r2SCAN+D3(BJ) predicts that VTe$_{3}$ (Cmcm, no. 63) (at p = 1 GPa) has a unit-cell edge length a of 3.515 Å, a b of 13.00 Å, a c lattice constant of 8.415 Å, a density of 7.492 g cm⁻³ and a nearest-neighbor distance averaged over all atoms of 2.723 Å.
r²SCAN predicts that MgIrAgIn (F-43m) has a unit-cell edge length a of 6.485 Å, a density of 10.69 g cm⁻³ and a nearest-neighbor distance averaged over all atoms of 2.808 Å.
GGA-PBEsol predicts that MnAl$_{6}$Sn$_{2}$ (P$\bar{6}$2m, no. 189) has a unit-cell edge length a of 7.257 Å, a c lattice constant of 3.573 Å, a density of 4.629 g cm⁻³ and a nearest-neighbor distance averaged over all atoms of 2.552 Å.
r²SCAN gives Ni$_{5}$CuAl$_{4}$ (P4/mmm, no. 123) a unit-cell edge length a of 2.878 Å, a c lattice constant of 13.95 Å, a density of 6.683 g cm⁻³ and a nearest-neighbor distance averaged over all atoms of 2.460 Å.
r²SCAN gives Ba$_{2}$TiNbO$_{6}$ (P4/mmm, no. 123) a unit-cell edge length a of 4.054 Å, a c lattice constant of 8.097 Å, a density of 6.382 g cm⁻³, a nearest-neighbor distance averaged over all atoms of 2.182 Å, a minimum distance from O to its nearest neighbors of 2.023 Å and a longest O bond length in the first coordination shell of 2.027 Å.
r²SCAN predicts that NbWCu2Rh2 (Imm2) has a unit-cell edge length a of 4.715 Å, a b of 5.163 Å, a c lattice constant of 6.931 Å, a density of 12.00 g cm⁻³ and a nearest-neighbor distance averaged over all atoms of 2.545 Å.
HSE06+D3 predicts that C4H5IN2O (P-1) has a unit-cell edge length a of 6.237 Å, a b of 7.363 Å, a c lattice constant of 7.776 Å, a density of 2.329 g cm⁻³, a nearest-neighbor distance averaged over all atoms of 1.239 Å and a minimum distance from O to its nearest neighbors of 1.341 Å. Experimentally, it has a = 6.526, b = 7.349, c = 7.64 Å (single crystal, 293 K, single-crystal diffraction, on the paper's own axes).
r²SCAN gives ordered Ge$_{0.5}$Si$_{0.5}$O$_{2}$ (I4$_{1}$md, no. 109) (under biaxial strain of +1.5% in the (001) plane) a unit-cell edge length a of 6.172 Å, a c lattice constant of 5.501 Å, a density of 5.221 g cm⁻³, a nearest-neighbor distance averaged over all atoms of 1.780 Å, a minimum distance from Si to its nearest neighbors of 1.758 Å and a longest Si bond length in the first coordination shell of 1.897 Å.
HSE06+D3 gives C$_{14}$H$_{12}$Br$_{4}$ (P$\bar{1}$, no. 2) a unit-cell edge length a of 6.702 Å, a b of 7.245 Å, a c lattice constant of 8.782 Å, a density of 2.185 g cm⁻³, a nearest-neighbor distance averaged over all atoms of 1.264 Å and a minimum distance from H to its nearest neighbors of 1.085 Å. Experimentally, C14H12Br4 (P-1) has a = 6.614, b = 7.177, c = 8.776 Å (single crystal, 100 K, single-crystal X-ray diffraction, on the paper's own axes).
HSE predicts that BaAl$_{2}$ZrO$_{6}$ (R32, no. 155) has a unit-cell edge length a of 5.332 Å, a c lattice constant of 13.12 Å, a density of 5.836 g cm⁻³ and a nearest-neighbor distance averaged over all atoms of 1.990 Å.
r²SCAN predicts that ZnInGaSnN$_{4}$ (Pm, no. 6) has a unit-cell edge length a of 4.736 Å, a b of 3.371 Å, a c lattice constant of 6.779 Å, a density of 6.516 g cm⁻³ and a nearest-neighbor distance averaged over all atoms of 2.003 Å.
r²SCAN predicts that Ta$_{7}$Co (Pm$\bar{3}$, no. 200) has a unit-cell edge length a of 5.176 Å, a density of 15.88 g cm⁻³, a nearest-neighbor distance averaged over all atoms of 2.638 Å, a minimum distance from Co to its nearest neighbors of 2.885 Å and a longest Co bond length in the first coordination shell of 2.885 Å.
HSE06+D3 predicts that p-chloranil (C$_{6}$Cl$_{4}$O$_{2}$) (under biaxial strain of +1.5% in the (001) plane) has a unit-cell edge length a of 8.826 Å, a b of 5.926 Å, a c lattice constant of 8.628 Å, a density of 1.887 g cm⁻³, a nearest-neighbor distance averaged over all atoms of 1.413 Å and a minimum distance from O to its nearest neighbors of 1.212 Å. Experiment gives C6Cl4O2 (P21/c) a = 8.575, b = 5.69, c = 8.7 Å (single crystal, 100 K, single-crystal X-ray diffraction, on the paper's own axes).
r2SCAN+rVV10 gives C$_{8}$H$_{26}$Al$_{2}$N$_{4}$ (P$\bar{1}$, no. 2) a unit-cell edge length a of 6.067 Å, a b of 6.776 Å, a c lattice constant of 8.488 Å, a density of 1.184 g cm⁻³ and a nearest-neighbor distance averaged over all atoms of 1.181 Å.
r²SCAN predicts that Mg$_{3}$HfAu$_{4}$ (P4/mmm, no. 123) has a unit-cell edge length a of 3.255 Å, a c lattice constant of 13.58 Å, a density of 11.99 g cm⁻³ and a nearest-neighbor distance averaged over all atoms of 2.850 Å.
GGA-PBEsol predicts that Au$_{2}$CuPbTe$_{4}$ (I$\bar{4}$2m, no. 121) has a unit-cell edge length a of 6.256 Å, a c lattice constant of 12.41 Å, a density of 8.036 g cm⁻³ and a nearest-neighbor distance averaged over all atoms of 2.619 Å.
r²SCAN predicts that YPd$_{6}$Sb (P4/mmm, no. 123) (+2.4% uniaxial deformation along [001]) has a unit-cell edge length a of 5.663 Å, a c lattice constant of 4.195 Å, a density of 10.48 g cm⁻³, a nearest-neighbor distance averaged over all atoms of 2.820 Å, a minimum distance from Y to its nearest neighbors of 2.831 Å and a longest Y bond length in the first coordination shell of 2.911 Å.
r²SCAN gives AgCu4NiSn2 (Pmm2) a unit-cell edge length a of 4.343 Å, a b of 5.604 Å, a c lattice constant of 4.804 Å, a density of 9.348 g cm⁻³, a nearest-neighbor distance averaged over all atoms of 2.609 Å and a minimum distance from Ag to its nearest neighbors of 2.687 Å.
r²SCAN predicts that MgCu$_{7}$S$_{5}$Se$_{3}$ (P3m1, no. 156) (under biaxial strain of +1.5% in the (0001) plane) has a unit-cell edge length a of 3.797 Å, a c lattice constant of 24.56 Å, a density of 4.692 g cm⁻³, a nearest-neighbor distance averaged over all atoms of 2.281 Å, a minimum distance from Se to its nearest neighbors of 2.359 Å and a longest Se bond length in the first coordination shell of 2.484 Å.
HSE predicts that Ca$_{6}$HfS$_{8}$ (Fm$\bar{3}$m, no. 225) (+1.5% uniaxial deformation along [111]) has a unit-cell edge length a of 11.34 Å, a density of 3.077 g cm⁻³, a nearest-neighbor distance averaged over all atoms of 2.712 Å, a minimum distance from S to its nearest neighbors of 2.572 Å, a longest S bond length in the first coordination shell of 2.855 Å and an average lateral strain of -0.374 %.
r²SCAN predicts that SiTe2 (I4/mcm) (at 4.5 GPa) has a unit-cell edge length a of 6.481 Å, a c lattice constant of 7.024 Å, a density of 6.378 g cm⁻³, a nearest-neighbor distance averaged over all atoms of 2.897 Å, a minimum distance from Si to its nearest neighbors of 3.016 Å and a longest Si bond length in the first coordination shell of 3.016 Å. When SiTe2 (CdI2 type, P-3m1) at ambient pressure is measured, the density is 4.39 g/cm³ (pycnometry).
r²SCAN gives Cu$_{2}$ZnSnS$_{2}$Se$_{2}$ (Fmm2, no. 42) a unit-cell edge length a of 7.794 Å, a b of 7.878 Å, a c lattice constant of 11.15 Å, a density of 5.173 g cm⁻³ and a nearest-neighbor distance averaged over all atoms of 2.352 Å.
HSE predicts that CaSn$_{2}$S$_{3}$ (P$\bar{3}$m1, no. 164) (at p = 1.5 GPa) has a unit-cell edge length a of 4.060 Å, a c lattice constant of 10.03 Å, a density of 4.336 g cm⁻³, a nearest-neighbor distance averaged over all atoms of 2.863 Å, a minimum distance from Ca to its nearest neighbors of 2.840 Å and a longest Ca bond length in the first coordination shell of 2.840 Å.
r²SCAN gives Nb2CoCu (I4/mmm) a unit-cell edge length a of 3.822 Å, a c lattice constant of 15.78 Å, a density of 8.886 g cm⁻³, a nearest-neighbor distance averaged over all atoms of 2.572 Å, a minimum distance from Nb to its nearest neighbors of 2.498 Å and a longest Nb bond length in the first coordination shell of 3.018 Å.
r²SCAN gives VNbCN (C2/m, no. 12) (at p = 9 GPa) a unit-cell edge length a of 10.06 Å, a b of 3.021 Å, a c lattice constant of 5.233 Å, a density of 7.206 g cm⁻³, a nearest-neighbor distance averaged over all atoms of 2.057 Å and a minimum distance from Nb to its nearest neighbors of 2.086 Å.
GGA-PBEsol predicts that FeIn$_{2}$SnO$_{6}$ (R$\bar{3}$, no. 148) (spin-restricted) has a unit-cell edge length a of 5.491 Å, a c lattice constant of 13.08 Å, a density of 7.297 g cm⁻³ and a nearest-neighbor distance averaged over all atoms of 1.998 Å.
r2SCAN+D3(BJ) predicts that Hf2Zr2Se7Te (Cm) (at 1.5 GPa) has a unit-cell edge length a of 25.35 Å, a b of 3.759 Å, a c lattice constant of 6.519 Å, a density of 6.748 g cm⁻³, a nearest-neighbor distance averaged over all atoms of 2.676 Å and a minimum distance from Zr to its nearest neighbors of 2.658 Å.
r²SCAN predicts that Rh$_{2}$NiPtAl$_{4}$ (Amm2, no. 38) (at p = 10 GPa) has a unit-cell edge length a of 4.218 Å, a b of 5.646 Å, a c lattice constant of 8.501 Å, a density of 9.309 g cm⁻³, a nearest-neighbor distance averaged over all atoms of 2.507 Å and a ⟨d⟩ from the Pt site to its 14 NNs of 2.728 Å.
HSE predicts that AlGa$_{4}$NP$_{4}$ (P1, no. 1) (under biaxial strain of -1.6% in the (001) plane) has a unit-cell edge length a of 5.173 Å, a b of 6.317 Å, a c lattice constant of 6.475 Å, a density of 4.161 g cm⁻³, a nearest-neighbor distance averaged over all atoms of 2.139 Å and a minimum distance from P to its nearest neighbors of 2.318 Å.
GGA-PBEsol gives La$_{3}$Mg$_{4}$Y (P4/mmm, no. 123) a unit-cell edge length a of 3.863 Å, a c lattice constant of 15.53 Å, a density of 4.319 g cm⁻³ and a nearest-neighbor distance averaged over all atoms of 3.334 Å.
r²SCAN predicts that Cr$_{3}$Nb$_{4}$N$_{7}$ (R$\bar{3}$m, no. 166) (at p = 6 GPa) has a unit-cell edge length a of 3.023 Å, a c lattice constant of 52.44 Å, a density of 7.511 g cm⁻³, a nearest-neighbor distance averaged over all atoms of 2.137 Å and a ⟨d⟩ from the Cr site to its 6 NNs of 2.101 Å.
r²SCAN gives KRbSe2O8F2 (P1) (-3% biaxial strain in the (010) plane) a unit-cell edge length a of 5.355 Å, a b of 6.044 Å, a c lattice constant of 7.389 Å, a density of 3.356 g cm⁻³, a nearest-neighbor distance averaged over all atoms of 1.730 Å and a minimum distance from Rb to its nearest neighbors of 2.740 Å.